Computed values

With DFT-PBE, we obtain for CuAlSiSe4 (I-4, no. 82) a static relative permittivity of 10.
With WC, we obtain for a sheet of elemental phosphorus a calculated energy band gap of 0.7 eV.
With DFT-PBE, we obtain for ordered Mg0.5Cd0.5S (R3m, no. 160) a static relative permittivity of 8.
With MACE-MPA-0 (machine-learned potential), we obtain for KScNb2O6 (P4/mmm) (remark: without LO-TO splitting) a top zone-centre optical mode of 707 cm-1.
With MACE-MPA-0 (machine-learned potential), we obtain for Fe2Pt3Ni (P2/m, no. 10) (+3% shear, axes [001] and [010]) an E_strain of 3.099 meV atom⁻¹ and a σ_shear of 2.382 GPa.
With DFT-r2SCAN, we obtain for ordered Mg0.5Cd0.25Zn0.25O (P3m1, no. 156) (under 3 GPa pressure) a calculated lowest direct bandgap of 1.511 eV.
With DFT-PBE, we obtain for Th3P4-type trihafnium tetranitride ((111) plane strained biaxially by +1%) an electron effective mass m* of 0.39 m_e.
Calculations on a sheet of GaTe (on the lattice of GaSe) with DFT-PBE yield a mean NN distance of 2.540 Å, a thickness t measured between outermost atomic centres of 5.294 Å and an average distance from the Te site to its 3 nearest neighbors of 2.622 Å.
With HSE06+D3(BJ), we obtain for rutile germanium oxide (-1% uniaxial deformation along [100]) a calculated lowest direct bandgap of 3.572 eV. When unstrained GeO2 (rutile, P42/mnm) is measured, the band gap is 4.6 eV.
With DFT-PBE, we obtain for W2AlN (P6_3/mmc, no. 194) ((11-20) plane strained biaxially by -2%) a strain perpendicular to the (11-20) plane of 2.362 %.
With DFT-PBE, we obtain for ordered Hf0.5Zr0.5WMo (Imm2, no. 44) a density of states N(E) averaged over approximately EF ± 0.2 eV of 0.486 states/eV per atom.
Calculations on palladium diphosphide (C2/c, no. 15) (ε_biax = +1.5% in the (001) plane, all other strains zero) with DFT-PBEsol yield an electron effective mass m* of 0.19 m_e.
Calculations on Mn3Ga (Pm-3n, no. 223) with PET-OMat-S (machine-learned potential) (remark: without LO-TO splitting) yield a top zone-centre optical mode of 302 cm-1.
Calculations on bismuth selenide chloride (Pnma, no. 62) (+2.25% shear, axes [010] and [001]) with PBE+D3(BJ) yield an electron effective mass m* of 0.34 m_e.
With r2SCAN+D4, we obtain for bismuth monotelluride (R-3m, no. 166) a cell volume per atom of 33 Å3/atom. In experiments on BiTe (P-3m1), the volume is 33.89 Å³/atom (diffraction).
Calculations on ordered PtS0.75Se1.25 (P3m1, no. 156) with HSE03 yield a calculated energy band gap of 0.0 eV.
Calculations on RuV3O8 (Cmmm, no. 65) with DFT-PBE (remark: doubtful) yield a maximum first-shell bond length around oxygen of 2.008 Å.
With DFT-PBEsol, we obtain for ordered Ta0.6Nb0.4C (R-3m, no. 166) ((0001) plane strained biaxially by +0.5%) a calculated energy band gap of 0.0 eV.
Calculations on ordered Ge2.5Si0.5N4 (R-3m, no. 166) (-3.6% [1-100] uniaxial strain, lateral dimensions fixed) with HSE06@PBE yield a calculated energy band gap of 3.2 eV.
Calculations on ordered Al0.5Ga0.5As (P3m1, no. 156) with HSE06@PBE yield a calculated energy band gap of 1.5 eV.
Calculations on AgCu2Sn (F-43m) with DFT-PBEsol yield an enthalpy of formation of 0.1 eV per atom.
With DFT (LDA), we obtain for Sb2PI (P3m1) (at 6 GPa) a density of states N(E) averaged over approximately EF ± 0.4 eV of 0.387 states/eV per atom.
Calculations on Ag3Cu3Sn2 (Amm2) (+1.6% biaxial strain in the (001) plane) with DFT-PBEsol (remark: doubtful) yield an E_strain of 3.101 meV atom⁻¹.
Calculations on Ge7Si (P3m1) (-2.25% uniaxial strain along [11-20], other dimensions held) with DFT-r2SCAN yield a lowest zone-center optical phonon frequency (negative if imaginary) of 52.33 cm-1.